When NiW₃ in Fm3̄m, #225 is calculated with SevenNet-0 (machine-learned potential) (remark: without LO-TO splitting), the top optical phonon is 147 cm-1.

When BaSrTi2O6 in Cm (-1% biaxial strain in the (001) plane) is calculated with MACE-MPA-0+D3(BJ) (machine-learned potential) (remark: without LO-TO splitting), the top optical phonon is 775 cm-1.

When CuZnO₂ in P3m1, #156 is calculated with DFT-PBEsol (remark: without LO-TO splitting), the top optical phonon is 481 cm-1.

We ran PET-MAD-S 1.6 (machine-learned potential) on Hf₂Rh in I4/mcm, #140 (remark: without LO-TO splitting) and found that its top optical phonon is 222 cm-1.

We ran DFT-r2SCAN on TiSi₃O₈ in C2/m, #12 (keeping the GeSi₃O₈ lattice) (remark: without LO-TO splitting) and found that its top optical phonon is 952 cm-1.

In experiments on TaS2 (2H, P63/mmc) at ambient pressure, the highest zone-centre phonon is 400 cm⁻¹ (Raman spectroscopy). When 2H-TaS₂ in P6₃/mmc, #194 (at p = 6 GPa) is calculated with optB88-vdW (remark: without LO-TO splitting), the top optical phonon is 421 cm-1.

We ran PET-OMAD-S (machine-learned potential) on a two-dimensional structure of GeTe (remark: without LO-TO splitting) and found that its top optical phonon is 194 cm-1.

We ran MACE-MPA-0 (machine-learned potential) on Ag2MgC2O6 in R-3 (remark: without LO-TO splitting) and found that its top optical phonon is 1355 cm-1.

Measurements on SnO2 (rutile, P42/mnm) find a highest zone-centre phonon of 782 cm⁻¹ (single crystal, B2g). We ran DFT (LDA) on anatase-type SnO₂ (remark: without LO-TO splitting) and found that its top optical phonon is 747 cm-1.

When AlCu in P4/mmm, #123 (-1% (110) biaxial strain) is calculated with PET-OMAD-S (machine-learned potential) (remark: doubtful: it relaxed to a cell whose proportions differ from the given one's by over 8%; without LO-TO splitting), the top optical phonon is 271 cm-1.

Experiment gives CuO (monoclinic tenorite, C2/c) a highest zone-centre phonon of 633.5 cm⁻¹ (powder, in situ Raman). We ran MACE-MPA-0 (machine-learned potential) on CuO in P6₃mc, #186 (remark: without LO-TO splitting) and found that its top optical phonon is 429 cm-1.

We ran DFT-PBEsol on Sr2SnTiO6 in I4/m (remark: without LO-TO splitting) and found that its top optical phonon is 784 cm-1.

We ran DFT-PBEsol on SnCN₂ in R3̄m, #166 (remark: without LO-TO splitting) and found that its top optical phonon is 1897 cm-1.

We ran PET-MAD-S 1.6+D3(BJ) (machine-learned potential) on a two-dimensional structure of PtS₂ (+1.2% in-plane biaxial strain) (remark: without LO-TO splitting) and found that its top optical phonon is 321 cm-1.

We ran DFT-PBE on Rb₅CuSe₃ in P6̄2m, #189 (+2% (112̄0) biaxial strain) (remark: without LO-TO splitting) and found that its top optical phonon is 170 cm-1.

As measured, WSi2 (I4/mmm) has a highest zone-centre phonon of 450 cm⁻¹ (film, Raman scattering). We ran PET-MAD-S 1.6 (machine-learned potential) on hexagonal WSi₂ (+1% (112̄0) biaxial strain) (remark: without LO-TO splitting) and found that its top optical phonon is 421 cm-1.

When a two-dimensional structure of InGaS₂ (keeping the InGaSe₂ lattice) is calculated with PET-OMat-S (machine-learned potential) (remark: without LO-TO splitting), the top optical phonon is 273 cm-1.

Experiment gives BN (hexagonal, AA' stacking, P63/mmc) a highest zone-centre phonon of 1367 cm⁻¹ (infrared spectroscopy). When BN in P-6m2 is calculated with vdW-DF-cx (remark: without LO-TO splitting), the top optical phonon is 1392 cm-1.

Measurements on unstrained TiO2 (anatase, I41/amd) find a highest zone-centre phonon of 639 cm⁻¹ (powder, Raman). We ran GFN1-xTB (tight binding) on anatase TiO₂ in I4₁/amd, #141 (uniaxial strain ε = -1.5% along [001]) (remark: without LO-TO splitting) and found that its top optical phonon is 531 cm-1.

Experimentally, unstrained SiSe2 (bulk chain structure of edge-sharing tetrahedra, Ibam) has a highest zone-centre phonon of 515 cm⁻¹ (Raman). We ran rev-vdW-DF2 on orthorhombic SiSe₂ (+1.5% (001) biaxial strain) (remark: without LO-TO splitting) and found that its top optical phonon is 485 cm-1.

We ran MACE-MPA-0 (machine-learned potential) on ZrTi₃TaN₅ in I4mm, #107 (remark: without LO-TO splitting) and found that its top optical phonon is 588 cm-1.

We ran SevenNet-0 (machine-learned potential) on ScHf₂Nb in Pmm2, #25 (remark: doubtful: it relaxed to a cell whose proportions differ from the given one's by over 8%; without LO-TO splitting) and found that its top optical phonon is 139 cm-1.

When NaAg2NbS4 in I-42m is calculated with SevenNet-l3i5 (machine-learned potential) (remark: without LO-TO splitting), the top optical phonon is 393 cm-1.

We ran DFT-PBEsol on α-CsReO₄ (remark: without LO-TO splitting) and found that its top optical phonon is 977 cm-1.